Simulation summary

Compound	Symmetry	Method	Remark	Result	experimental value
tetragonal Cu2CdSiTe4	I-42m, tetragonal	PBE	-	mass per unit volume 5.603 g/cm^3; mean NN distance 2.622 Å; a-axis lattice constant 6.208 Å; lattice parameter c 11.97 Å; mean distance d_avg of the 4 nearest atoms from the Si site 2.582 Å	density 5.86 g/cm³ (stannite, 300 K, X-ray), a = 6.073 Å (tetragonal)
Li5PH2	P4/mmm	PBE+D3(BJ)	-	mass per unit volume 1.123 g/cm^3; mean NN distance 2.020 Å; a-axis lattice constant 3.863 Å; lattice parameter c 6.708 Å; mean distance d_avg of the 2 nearest atoms from the Li site 1.963 Å	-
tetragonal Na4BN2Cl	P4/mmm, tetragonal	PBEsol	-	mass per unit volume 1.337 g/cm^3; mean NN distance 2.066 Å; a-axis lattice constant 4.792 Å; lattice parameter c 8.993 Å; mean distance d_avg of the 2 nearest atoms from the Na site 2.402 Å	-
tetragonal Mn3IrC	P-4m2, tetragonal	PBE	-	mass per unit volume 10.73 g/cm^3; mean NN distance 2.069 Å; a-axis lattice constant 3.836 Å; lattice parameter c 3.881 Å; mean distance d_avg of the 6 nearest atoms from the C site 1.928 Å	-
cubic Co	Fm-3m, cubic	PBEsol	doubtful	mass per unit volume 9.400 g/cm^3	density 8.7 g/cm³ (α, fcc, high-temperature phase)
tetragonal GeO2	P41212, tetragonal	LDA	-	mass per unit volume 4.213 g/cm^3; lattice parameter c 7.073 Å; minimum distance from Ge to any other atom 1.746 Å	a = 4.99, c = 7.06 Å (α-cristobalite type); GeO2 (phase not stated): density 4.228 g/cm³ (given as specific gravity)
tetragonal PdCuAl4	P4/mmm, tetragonal	PBE	-	mass per unit volume 4.500 g/cm^3; mean NN distance 2.541 Å; a-axis lattice constant 4.221 Å; lattice parameter c 5.756 Å; mean distance d_avg of the 8 nearest atoms from the Pd site 2.575 Å	-
InAuO	P4/mmm	LDA	-	mass per unit volume 10.92 g/cm^3; mean NN distance 2.318 Å; a-axis lattice constant 3.269 Å; lattice parameter c 4.664 Å; mean distance d_avg of the 4 nearest atoms from the Au site 2.312 Å	-
B2NP	Ima2	PBE	-	mass per unit volume 3.120 g/cm^3; mean NN distance 1.702 Å; a-axis lattice constant 5.820 Å; cell length b 5.886 Å; lattice parameter c 8.277 Å	-
NbW2	Fmmm	PBEsol	-	mass per unit volume 15.73 g/cm^3; mean NN distance 2.726 Å; a-axis lattice constant 3.181 Å; cell length b 4.508 Å; lattice parameter c 13.56 Å; mean distance d_avg of the 8 nearest atoms from the Nb site 2.775 Å	-
tetragonal Pb2ZrHfO6	P4/mmm, tetragonal	PBE	-	mass per unit volume 8.932 g/cm^3; mean NN distance 2.252 Å; a-axis lattice constant 4.169 Å; lattice parameter c 8.342 Å; mean distance d_avg of the 6 nearest atoms from the Hf site 2.080 Å	-
zinc-blende CuCl	F-43m	PBEsol	-	mass per unit volume 4.428 g/cm^3; mean NN distance 2.293 Å; a-axis lattice constant 5.296 Å; mean distance d_avg of the 4 nearest atoms from the Cl site 2.293 Å	density 4.136 g/cm³ (nantokite, synthetic), a = 5.41 Å (zincblende (B3), 298 K)
Hf3Mo2N5	Immm	PBE	-	mass per unit volume 11.90 g/cm^3; mean NN distance 2.215 Å; a-axis lattice constant 3.123 Å; cell length b 4.434 Å; lattice parameter c 16.07 Å; mean distance d_avg of the 6 nearest atoms from the Mo site 2.255 Å	-
hexagonal BiNbC2	P63mc, hexagonal	r²SCAN+D3(BJ)	-	mass per unit volume 7.088 g/cm^3; mean NN distance 2.120 Å; a-axis lattice constant 3.463 Å; lattice parameter c 14.71 Å; mean distance d_avg of the 4 nearest atoms from the Nb site 2.059 Å	-
TaPtS4	P2/m	PBE+D3(BJ)	-	mass per unit volume 7.308 g/cm^3; mean NN distance 2.425 Å; a-axis lattice constant 5.490 Å; cell length b 3.495 Å; lattice parameter c 5.973 Å; lattice angle β of the conventional cell 90.50 degrees	-
orthorhombic Si2As2O	Cmc21, orthorhombic	PBE	-	mass per unit volume 3.509 g/cm^3; mean NN distance 1.955 Å; a-axis lattice constant 10.46 Å; cell length b 6.530 Å; lattice parameter c 6.152 Å; mean distance d_avg of the 3 nearest atoms from the As site 2.391 Å	-
monoclinic TiW3O8	P2/m, monoclinic	PBEsol	-	mass per unit volume 9.245 g/cm^3; mean NN distance 1.967 Å; a-axis lattice constant 4.878 Å; cell length b 2.749 Å; lattice parameter c 9.744 Å; lattice angle β of the conventional cell 91.01 degrees	-
SrSnSe3	P63mc	r2SCAN	-	mass per unit volume 4.942 g/cm^3; mean NN distance 2.769 Å; a-axis lattice constant 7.182 Å; lattice parameter c 6.668 Å; mean distance d_avg of the 2 nearest atoms from the Se site 2.689 Å	-
rhombohedral HfZr2Nb2N5	R3m, rhombohedral	r2SCAN	-	mass per unit volume 8.982 g/cm^3; mean NN distance 2.237 Å; a-axis lattice constant 3.179 Å; lattice parameter c 39.09 Å; mean distance d_avg of the 6 nearest atoms from the Zr site 2.285 Å	-
rhombohedral B2NAs	R3m, rhombohedral	PBE	-	mass per unit volume 4.627 g/cm^3; mean NN distance 1.726 Å; a-axis lattice constant 3.032 Å; lattice parameter c 14.95 Å; mean distance d_avg of the 4 nearest atoms from the As site 1.978 Å	-
chalcopyrite LiInTe2	-	PBE	-	mass per unit volume 4.611 g/cm^3; mean NN distance 2.792 Å; a-axis lattice constant 6.521 Å; lattice parameter c 12.77 Å; mean distance d_avg of the 4 nearest atoms from the In site 2.829 Å	density 4.87 g/cm³ (tetragonal), a = 6.398, c = 12.46 Å (chalcopyrite)
trigonal InB3N2As2	P3m1, trigonal	r²SCAN+rVV10	-	mass per unit volume 5.317 g/cm^3; mean NN distance 1.973 Å; a-axis lattice constant 3.192 Å; lattice parameter c 11.51 Å; mean distance d_avg of the 3 nearest atoms from the In site 2.070 Å	-
In2AgF3	P-3m1	PBEsol	-	mass per unit volume 6.375 g/cm^3; mean NN distance 2.580 Å; a-axis lattice constant 3.961 Å; lattice parameter c 7.562 Å; mean distance d_avg of the 6 nearest atoms from the In site 2.679 Å	-
Al4Sb3Bi	P-4m2	PBE	-	mass per unit volume 4.574 g/cm^3; mean NN distance 2.713 Å; a-axis lattice constant 4.451 Å; lattice parameter c 12.50 Å; mean distance d_avg of the 4 nearest atoms from the Al site 2.720 Å	-
CsCl-type VRu	-	PBEsol	-	mass per unit volume 9.623 g/cm^3; mean NN distance 2.573 Å; a-axis lattice constant 2.971 Å; mean distance d_avg of the 8 nearest atoms from the V site 2.573 Å	a = 3 Å (diffraction)
Mg2InAlO5	P63/mmc	r2SCAN	-	mass per unit volume 4.409 g/cm^3; mean NN distance 1.941 Å; a-axis lattice constant 3.282 Å; lattice parameter c 21.84 Å; mean distance d_avg of the 4 nearest atoms from the Mg site 1.971 Å	-
trigonal Re2S2SeTe	P3m1, trigonal	r²SCAN+D3(BJ)	-	mass per unit volume 8.894 g/cm^3; mean NN distance 2.459 Å; a-axis lattice constant 3.296 Å; lattice parameter c 12.77 Å; mean distance d_avg of the 6 nearest atoms from the Re site 2.505 Å	-
tetragonal LuPb2AsSe6	P4/mmm, tetragonal	r2SCAN	-	mass per unit volume 6.586 g/cm^3; mean NN distance 2.729 Å; a-axis lattice constant 5.203 Å; lattice parameter c 10.60 Å; d_avg (Se site to first-shell neighbours) 2.592 Å	-
orthorhombic CuIn4	Ccce, orthorhombic	PBE	-	mass per unit volume 7.173 g/cm^3; mean NN distance 2.781 Å; a-axis lattice constant 6.282 Å; cell length b 12.14 Å; lattice parameter c 6.349 Å; mean distance d_avg of the 8 nearest atoms from the Cu site 2.783 Å	-
orthorhombic HfZrSe4	Pmmn, orthorhombic	PBE	-	mass per unit volume 6.734 g/cm^3; mean NN distance 2.685 Å; a-axis lattice constant 4.630 Å; cell length b 4.630 Å; lattice parameter c 13.47 Å; mean distance d_avg of the 2 nearest atoms from the Se site 2.686 Å	-
orthorhombic RuCoPdNi	Pmmm, orthorhombic	PBE	-	mass per unit volume 10.40 g/cm^3; mean NN distance 2.586 Å; a-axis lattice constant 3.539 Å; cell length b 3.770 Å; lattice parameter c 3.889 Å; mean distance d_avg of the 12 nearest atoms from the Ru site 2.641 Å	-
tetragonal CaMgHf2P4	P4/mmm, tetragonal	PBE	-	mass per unit volume 5.835 g/cm^3; mean NN distance 2.674 Å; a-axis lattice constant 5.386 Å; lattice parameter c 5.348 Å; mean distance d_avg of the 6 nearest atoms from the Hf site 2.687 Å	-